Simulation summary

tin monosulfide (SnS) (Ama2) | r²SCAN+rVV10 | mean atomic volume 24.4 A^3/atom; vs experimental value: SnS (Pnma): volume 24.19 Å³/atom (diffraction)
SnGe2Si3 (P-3m1) | r²SCAN | mean atomic volume 23.2 A^3/atom
Zn3Si2O7 (P21) | r²SCAN | mean atomic volume 12.6 A^3/atom
TaVO4 (Cmmm) | r²SCANh | mean atomic volume 11.0 A^3/atom
AgAuAs2Te2 (P21) | r²SCAN+rVV10 | mean atomic volume 25.2 A^3/atom
Sc4ZnAl3 (R-3m) | r²SCAN | mean atomic volume 19.0 A^3/atom
La2(SO4)(SeO3)2 (C2/c) | r²SCAN | mean atomic volume 14.4 A^3/atom
BNSO5F2 (P1) | rev-vdW-DF2 | mean atomic volume 12.8 A^3/atom